HgCdSeS (Cc) by hybrid DFT (HSE06) -> hole effective mass (harmonic mean over directions) 0.216 m₀, E_mix (ref. CdHgSe2 and CdHgS2, both I-42d) 3.208 meV/atom
Y2InN (R-3m) by DFT (PBEsol) -> ⟨ρλ⟩ (orientational average) 14.96 10⁻¹⁶ Ω m², product of resistivity and electron mean free path in the ab plane 11.80 10⁻¹⁶ Ω m², product of resistivity and electron mean free path along the c direction 32.22 10⁻¹⁶ Ω m², νH 0.265, longitudinal acoustic velocity (polycrystalline average) 5.025 km s⁻¹, polycrystalline transverse sound velocity 2.843 km s⁻¹
InLa3Cd2 (P4/mmm) by DFT-LDA (remark: doubtful: it includes the strain energy of another functional's geometry) -> formation enthalpy -0.38 eV/atom
NaSrBa2 (F-43m) by hybrid DFT (HSE06) -> softest optical mode frequency at q = 0 (negative if unstable) 58.77 cm-1
RbBaAgVSe4 (I-4) by DFT (r2SCAN) -> ρ 4.816 g/cm³, average distance from each atom to its closest neighbor 2.637 Å, lattice parameter a 7.788 Å, lattice parameter c 7.931 Å, average distance from the Rb site to its 4 nearest neighbors 3.270 Å
InAl3S6 (R3) by hybrid DFT (HSE06) -> computed band gap 3.15 eV
ZrHfCa2SbP3 (Pm), (001)-plane biaxial strain: -0.5% by r2SCAN+SOC -> electronic density of states near the Fermi level (within about 0.2 eV) 0.144 states/eV per atom
VRh (Cmmm) by r2SCAN+SOC -> volume 13.4 Å^3/atom [experiment: VRh (P4/mmm): volume 13.58 Å³/atom (diffraction)]
CaRhCoP2 (I-4m2) by DFT (r2SCAN) -> electronic density of states near the Fermi level (within about 0.2 eV) 0.448 states/eV per atom, spin polarization near EF 24.91 %, highest spin moment of any atom 1.107 μB
PbSrLi2As2 (P-3m1), with the lattice vectors of Li2SrPbSb2 by hybrid DFT (HSE06) -> average distance from each atom to its closest neighbor 2.995 Å, average distance from the As site to its 10 nearest neighbors 3.219 Å
TiNbAl4 (Amm2) by hybrid DFT (HSE06) -> computed band gap 0.00 eV
Al3FeTaZr (R3m) by DFT (PBEsol) -> polycrystalline transverse sound velocity 3.656 km s⁻¹, Debye temperature from elastic constants 483.7 K
NiAs-type IrSn (P63/mmc), +1% biaxial strain in the (11-20) plane by MACE-MPA-0 (machine-learned potential) -> softest optical mode frequency at q = 0 (negative if unstable) 92.59 cm-1
YPd2Al3 (P6/mmm), +3% biaxial strain in the (10-10) plane by HISS (remark: without LO-TO splitting) -> maximum zone-center phonon frequency (no LO-TO splitting) 433 cm-1
NaCl-type barium monoxide, +1.5% shear deformation between [001] and [110] by DFT-LDA -> strain energy 0.507 meV/atom, σ_shear 0.531 GPa
vacancy-ordered double perovskite Cs2TeCl6 (Fm-3m) by HSE06@PBE -> computed band gap 3.46 eV [experiment: optical gap 2.51 eV (powder, optical absorption edge)]